Simulation summary

SnSeS (P1) | PET-OMat-S+D3(BJ) (machine-learned potential) | average volume per atom 24.3 Å3/atom
ordered Sc0.25In0.5Al0.25N (C2) | DFT-PBE | average volume per atom 11.6 Å3/atom
NaY2Zn8In (Pmm2), -0.8% uniaxial strain along [001] | CHGNet 0.3.0 (machine-learned potential) | average volume per atom 19.4 Å3/atom
wurtzite ZnSe | DFT-PBE | average volume per atom 23.6 Å3/atom; vs lab value: volume 22.39 Å³/atom (diffraction)
CdZnSe2 (P-3m1) | rev-vdW-DF2 | average volume per atom 25.9 Å3/atom
ferroelectric LiNbO3 (R3c) | DFT-PBEsol | average volume per atom 10.5 Å3/atom; vs lab value: volume 10.62 Å³/atom (293 K, diffraction)
Sr2ZrSnO6 (P4/mmm) | DFT-PBE | average volume per atom 14.1 Å3/atom
Zr2Ge2PF (P4mm) | DFT-PBE | average volume per atom 17.2 Å3/atom
B8N7P (Pm), -1.6% uniaxial strain along [010] | DFT-PBEsol | average volume per atom 6.5 Å3/atom
antiperovskite Ca3SnO | MACE-MPA-0+D3(BJ) (machine-learned potential) | average volume per atom 22.2 Å3/atom; vs lab value: volume 22.59 Å³/atom (diffraction)
HfZr2NbO8 (P-4m2), +3% biaxial strain in the (110) plane | PET-OMat-S (machine-learned potential) | average volume per atom 11.8 Å3/atom
Zn2Al2O5 (P63/mmc), -1% biaxial strain in the (10-10) plane | SevenNet-l3i5 (machine-learned potential) | average volume per atom 10.5 Å3/atom